Simulation summary

At the HSE06 level, Ru₃CoAl₄ (I4/mmm, #139) shows a density of states within about 0.2 eV of the Fermi energy of 0.394 states/eV per atom.
At the vdW-DF level, a neutral Al interstitial in LuAuAl (P31m) (27-atom cell, from the pure elements) (remark: doubtful: it includes the strain energy of another functional's geometry) shows an E_f of 3.57 eV.
According to PBEsol, Mn3FePdNi5 (Pmm2) has a volume per atom of 11.6 Å³/atom.
According to vdW-DF-cx, As substituting for Mg in MgC2 (P42/mnm) (1 in 16) has a net spin magnetization integrated over the cell of 0.998 Bohr magnetons and a largest on-site spin moment of 0.331 Bohr magnetons.
According to r2SCAN, As_{Ge} in YCoRuGe₂ (I4̄m2, #119) (dopant: As, 25%) has a length of lattice vector a of 4.051 Å, a unit-cell edge length c of 10.10 Å, an average distance from the dopant site to its 5 nearest neighbors of 2.408 Å and a relative variation of the volume per atom of -0.343 %.
According to r2SCAN, SrPd2Sb (Pnma) has a heat of formation of -0.85 eV atom⁻¹.
According to r²SCAN+rVV10, Sb_{Te} (next to 4 Hg) in CdHg₄Te₅ (I4̄, #82) (1/15 substitution) has a ΔE_sub of 0.96 eV.
According to r2SCAN, Ba₃FeSn₂O₉ (P3̄m1, #164) has a volume per atom of 13.5 Å³/atom.
According to r2SCAN, the (101) surface of tetragonal YNbO4 (I41/a) (14.0 Å film) (remark: doubtful: the cells may differ in a second way, such as a distortion that only some of them made, so their differences needn't come from the stated change) has a computed Eg^dir of 4.302 eV. In experiments on bulk YNbO4 (monoclinic fergusonite, C2/c), the band gap is 4.56 eV (powder, 300 K, diffuse reflectance).
According to MACE-MPA-0 (machine-learned potential), SrTa₄O₁₁ (P6₃22, #182) has a heat of formation of -3.14 eV atom⁻¹.
According to PBEsol, Cd3ZnSTe2Se (Pm) has a polycrystalline transverse sound velocity of 1.656 km/s and an elastic-constant Debye temperature TD of 181.3 K.
According to HSE06, TaWCN (P6̄m2, #187) has a density of states within about 0.2 eV of the Fermi energy of 0.108 states/eV per atom.
At the HSEsol level, FeCo10Ni (Pmm2) shows a net magnetization of 1.82 Bohr magnetons per atom.
According to r2SCAN, V_{Co}[0] in TaIrCo₄ (F4̄3m, #216) (24-atom simulation cell, with respect to the elemental phases) has an E_f of 1.28 eV.
According to HSEsol, Mg_{Al} in Mn₂AlB₂ MAB phase (1/5 substitution) has a density of states within about 0.4 eV of the Fermi energy of 0.237 states/eV per atom, a near-EF spin polarization of -37.54 %, a net spin magnetization integrated over the cell of 26.97 Bohr magnetons and a largest on-site spin moment of 2.848 Bohr magnetons.
At the r2SCAN level, the BaSrPtGe(112̄0) surface (R3m, #160) (6.6 Å thick film) shows a density of states within about 0.2 eV of the Fermi energy of 0.905 states/eV per atom.
According to SG4, a 2D form of ZrSeTe (Cm, #8) (layer count 2) has a work function Φ of 4.90 eV.
At the HISS level, the PtSbAs(001) surface (P2₁/c, #14) (6.3 Å thick film) (remark: doubtful: it includes the strain energy of another functional's geometry) shows a surface energy σ of 0.95 J/m^2.
At the r2SCAN level, a 2D form of 3R-Lu₂CCl₂ (layer count 2) shows a harmonic mean of the directional hole effective masses of 0.783 m_e.
At the PBEsol level, Ba2MgZnGe2 (C2/m) shows a volume per atom of 28.2 Å³/atom.
According to HSE06, PdAu2Sn2 (C2/c) has a density of states within about 0.4 eV of the Fermi energy of 0.302 states/eV per atom.
At the PBEsol level, Na_{K} in K₂P₂O₅F₂ (C2/c, #15) (1/8 substitution) (remark: doubtful: the cell isn't fully relaxed) shows a computed maximum gap around the Fermi energy of 5.117 eV and a computed electronic gap between occupied and empty levels of 5.117 eV.
At the MS1 level, Zn_{Ag} (site 2 of 2) in 4H-Ag (1/36 substitution) shows a density of states within about 0.4 eV of the Fermi energy of 0.257 states/eV per atom.
At the vdW-DF2 level, the Sr₃Ni₃Ga₄(112̄0) surface (R3m, #160) (20.5 Å thick film) (remark: doubtful: it includes the strain energy of another functional's geometry) shows a surface energy σ of 0.75 J/m^2.